r2SCAN-L predicts that tetragonal Co1 Hf2 N2 (space group I4/mmm, tetragonal) (remark: doubtful) has a maximum local spin moment of 0.834 μ_B.
r2SCAN meta-GGA predicts that monoclinic Co3 Fe1 Ni1 (space group P21/m, monoclinic) (with the lattice vectors of FeCo3Pt) has a magnetization M of 1.87 μB/atom.
DFT (PBEsol) predicts that rhombohedral Ag3 Al1 Co3 (space group R3m, rhombohedral) has a calculated density of 9.217 g/cm3, a mean NN distance of 2.591 Å, a lattice parameter along the a axis of 2.699 Å, a unit-cell edge length c of 45.19 Å and a mean distance d_avg of the 12 nearest atoms from the Co site of 2.658 Å.
PET-OMat-S+D3(BJ) (machine-learned potential) predicts that C6H7N3O3 (space group P21/c) has a V/N of 9.3 Å³/atom. When it is measured, the volume is 9.12 Å³/atom (100 K, diffraction).
r2SCAN+D3(BJ)+SOC predicts that tetragonal Ge1 Hf2 (space group I4/mcm, tetragonal) ([110] axis strained by +3%, remaining dimensions unchanged) (remark: doubtful) has an E_strain of 13.45 meV atom⁻¹.
DFT-LDA gives Au2In2Bi (space group P3m1) (remark: doubtful: it includes the strain energy of another functional's geometry) a formation enthalpy of 0.06 eV atom⁻¹.
DFT (PBEsol) gives tetragonal Hf2 In1 V1 (space group P4/mmm, tetragonal) (biaxially strained by -0.5% in the (001) plane) a V/N of 19.1 Å³/atom.
PET-OMat-S+D3(BJ) (machine-learned potential) predicts that rhombohedral Mg1 Mn4 Se1 Te4 (space group R3m, rhombohedral) has a formation enthalpy of -0.24 eV atom⁻¹.
EAM (force field) predicts that orthorhombic Mo3 Ta3 W2 (space group Immm, orthorhombic) has a V/N of 16.5 Å³/atom.
PET-OMat-S (machine-learned potential) gives monoclinic Ca2 In1 Pd2 Sn3 (space group Cm, monoclinic) a K0 of 56 GPa.
r2SCAN meta-GGA gives orthorhombic Co1 Ni4 Pt3 (space group Imm2, orthorhombic) (biaxially strained by -1% in the (100) plane) a V/N of 12.5 Å³/atom.
r2SCAN+rVV10 predicts that triclinic C2 N2 Se2 Sn1 (space group P-1, triclinic) (at 3 GPa) has a lattice parameter along the a axis of 4.638 Å, a lattice constant b of 5.733 Å, a unit-cell edge length c of 10.00 Å, a calculated density of 4.213 g/cm3, a mean NN distance of 1.493 Å and a minimum first-shell distance around Sn of 2.207 Å.
DFT (PBEsol) gives RbMnP (space group P4/nmm) a calculated band gap Eg of 0.00 eV.
vdW-DF2 gives trigonal Ge3 S1 Se5 (space group P31m, trigonal) a formation enthalpy of -0.04 eV atom⁻¹.
DFT (PBEsol) gives Sc2Cu11AuIn2 (space group I4/mmm) a formation enthalpy of -0.10 eV atom⁻¹.
HSE06 hybrid DFT gives rhombohedral Ir1 Li1 O6 Si2 (space group R3, rhombohedral) a V/N of 8.5 Å³/atom.
SevenNet-0 (machine-learned potential) gives tetragonal Ga1 Ge1 Rh2 Y1 (space group P4/nmm, tetragonal) a formation enthalpy of -0.90 eV atom⁻¹.
rVV10 predicts that CH3N3O2S (space group P-1) (at 1.5 GPa) has a lowest q = 0 optical phonon frequency ν_opt (minus sign if imaginary) of 53.44 1/cm.
r2SCAN meta-GGA gives rhombohedral Se10 Ta4 W1 (space group R3m, rhombohedral) a density of electronic states g(E) within roughly 0.4 eV on either side of the Fermi level of 0.516 states/eV per atom.
DFT-LDA predicts that orthorhombic C4 O4 Os1 (space group Ibam, orthorhombic) has a directional harmonic mean hole mass ⟨1/mh*⟩⁻¹ of 2.370 m_e.
AM05 gives orthorhombic Co1 Cu2 Ga1 Se4 (space group Fmm2, orthorhombic) (120° magnetic spiral) a density of electronic states g(E) within roughly 0.4 eV on either side of the Fermi level of 0.596 states/eV per atom, a maximum local spin moment of 1.980 μ_B and an energy referenced to the solution from a parallel initial spin alignment of -14.90 meV per Co atom.
HSE06 hybrid DFT gives hexagonal Ba5 Ga5 Sn1 (space group P-6m2, hexagonal) a V/N of 31.3 Å³/atom.
DFT (PBEsol) gives tetragonal Co2 O5 Y2 (space group P42/m, tetragonal) a density of electronic states g(E) within roughly 0.4 eV on either side of the Fermi level of 0.509 states/eV per atom, a spin polarization ratio near the Fermi energy of -88.38 %, a modulus of rigidity (Hill average) of 65.48 GPa, an E_Hill of 174.3 GPa, a C11 of 270.8 GPa and a C12 of 124.4 GPa.
DFT (PBEsol) gives rhombohedral Ge1 Mo3 Nb3 Pb1 (space group R3, rhombohedral) a V/N of 16.7 Å³/atom.
mBEEF gives orthorhombic As1 P3 Pd2 Sr1 (space group Imm2, orthorhombic) (biaxially strained by -1.6% in the (010) plane) a calculated band gap Eg of 0.00 eV.
rev-vdW-DF2 gives trigonal Mo2 Pt1 S6 (space group P-3m1, trigonal) a formation enthalpy of -0.61 eV atom⁻¹.
rMS-RPBEl predicts that trigonal S4 Te4 V1 W3 (space group P3m1, trigonal) has a magnetization M of 0.09 μB/atom.
DFT (PBEsol) gives monoclinic N2 Zn1 (space group C2/m, monoclinic) (with the lattice vectors of HgN2) (remark: doubtful: the gap is so narrow that the bands may be crossed or inverted) a calculated smallest direct gap of 0.801 eV.
HSE06 hybrid DFT predicts that orthorhombic Al2 O8 P1 Ta1 (space group Cmmm, orthorhombic) (at 6 GPa) has a calculated band gap Eg of 3.18 eV.
DFT (PBEsol) predicts that CaPt4In2Sn (space group R-3m) has a C33 of 143.4 GPa, a C44 of 6.09 GPa, a Poisson's ratio (Hill) of 0.453, an isotropic aggregate VP of 3.257 km/s, a vt (polycrystal) of 0.953 km/s and a θD^el of 122.8 K.
r2SCAN meta-GGA predicts that orthorhombic Ta1 V4 Zr1 (space group Pmma, orthorhombic) has a density of electronic states g(E) within roughly 0.4 eV on either side of the Fermi level of 1.510 states/eV per atom.
DFT (PBEsol) gives cubic Ga1 Ni1 Pd1 Rh1 (space group F-43m, cubic) a lattice parameter along the a axis of 5.927 Å, a calculated density of 10.77 g/cm3, a mean NN distance of 2.566 Å, a minimum first-shell distance around Pd of 2.566 Å and a largest Pd–ligand distance in the first coordination shell of 2.566 Å.